{"formula": "Hg6 S2 Se1 Te3", "sg": "P31m", "case": "(10-10) in-plane biaxial strain of -2.25%, no out-of-plane cell relaxation", "xc": "r2SCAN+D3(BJ)-ATM", "remark": "doubtful: the gap is so narrow that the bands may be crossed or inverted", "theoretical smallest direct gap [eV]": 0.094}
{"formula": "wurtzite AlAs", "sg": "P63mc", "case": "+1.2% biaxial strain in the (10-10) plane", "xc": "HSE06@PBE", "theoretical smallest direct gap [eV]": 2.441, "lab value": "unstrained AlAs (zincblende, F-43m): smallest direct gap 3.02 eV (300 K)"}
{"formula": "Ge1 N4 Si1 Zn2", "sg": "P21", "xc": "HSE06@PBE", "theoretical smallest direct gap [eV]": 4.184}
{"formula": "Ge3 Si2", "sg": "R3m", "case": "(100) plane strained biaxially by +1.5%", "xc": "GFN1-xTB (tight binding)", "theoretical smallest direct gap [eV]": 0.361}
{"formula": "GeSi3O8", "sg": "P2/m", "xc": "DFT (PBE)", "theoretical smallest direct gap [eV]": 3.402}
{"formula": "Ba1 O6 Pb1 Ti2", "sg": "Amm2", "xc": "SCAN", "theoretical smallest direct gap [eV]": 2.761}
{"formula": "Bi1 Nb1 O6 Sr2", "sg": "I4/m", "case": "at p = 5 GPa", "xc": "HSE06@PBE", "theoretical smallest direct gap [eV]": 3.348}
{"formula": "Ba1 O6 Pb1 Zr2", "sg": "Pmm2", "xc": "hybrid DFT (HSE06)", "theoretical smallest direct gap [eV]": 5.048}
{"formula": "Ca3ZnF8", "sg": "Cmmm", "xc": "DFT (PBE)", "theoretical smallest direct gap [eV]": 5.589}
{"formula": "CuP2", "sg": "P21/c", "case": "-0.5% biaxial strain in the (010) plane", "xc": "DFT (PBE)", "theoretical smallest direct gap [eV]": 0.846}
{"formula": "cubic perovskite barium zirconate", "case": "-2.4% uniaxial strain parallel to [111]", "xc": "GW (G0W0@PBEsol)", "theoretical smallest direct gap [eV]": 4.761, "lab value": "unstrained BaZrO3 (cubic perovskite, Pm-3m): smallest direct gap 5.3 eV (Γ-Γ)"}
{"formula": "Al2 Ge2 In1 O8 Sc1", "sg": "Pm", "case": "at p = 3 GPa", "xc": "rev-vdW-DF2", "theoretical smallest direct gap [eV]": 2.235}
{"formula": "MgCd2O3", "sg": "P-3m1", "xc": "GLLB-SC", "theoretical smallest direct gap [eV]": 1.954}
{"formula": "rock-salt KBr", "sg": "Fm-3m", "xc": "WC", "theoretical smallest direct gap [eV]": 4.361, "lab value": "band gap 7.6 eV"}
{"formula": "silver chloride (AgCl)", "sg": "P63mc", "xc": "DFT (PBEsol)", "theoretical smallest direct gap [eV]": 1.043, "lab value": "AgCl (Fm-3m): smallest direct gap 5.15 eV"}
{"formula": "LuTaO4", "sg": "P21", "xc": "LDA (VWN)", "theoretical smallest direct gap [eV]": 3.245}
{"formula": "SiO2", "sg": "Fddd", "case": "+2.4% uniaxial strain along [001]", "xc": "HSE06@PBE", "theoretical smallest direct gap [eV]": 7.478, "lab value": "unstrained SiO2 (P42/mnm): optical gap 8.75 eV (single crystal, 290 K, optical absorption threshold)"}
{"formula": "Ba2ZrSnO6", "sg": "P4/mmm", "xc": "DFT (PBE)", "theoretical smallest direct gap [eV]": 2.697, "lab value": "BaZr0.5Sn0.5O3 (alloy, Pm-3m): band gap 4.2 eV (UV-vis diffuse reflectance at room temperature)"}
{"formula": "Br1 Cs1 I5 Rb1 Si1", "sg": "Imm2", "case": "(001) plane strained biaxially by +2.4%", "xc": "HSE06@PBE", "theoretical smallest direct gap [eV]": 1.195}
{"formula": "Ge8 S1 Se7", "sg": "Pm", "case": "(001) plane strained biaxially by +1.2%", "xc": "DFT (LDA)", "theoretical smallest direct gap [eV]": 0.717}
{"formula": "Hf2 O8 Ti1 Zr1", "sg": "I-42m", "xc": "HSEsol", "theoretical smallest direct gap [eV]": 5.080}
{"formula": "O6 Si2 Ti1", "sg": "C222", "case": "(001) plane strained biaxially by +2%", "xc": "DFT (PBEsol)", "theoretical smallest direct gap [eV]": 4.155}
{"formula": "Ge1 O2 Sn1", "sg": "Cm", "xc": "PBE0@PBE", "theoretical smallest direct gap [eV]": 3.675}
{"formula": "vacancy-ordered double perovskite cesium hexachloroplatinate", "case": "(001) plane strained biaxially by -1.5%", "xc": "GLLB-SC", "theoretical smallest direct gap [eV]": 3.472, "lab value": "unstrained Cs2PtCl6 (Fm-3m): optical gap 2.16 eV (powder)"}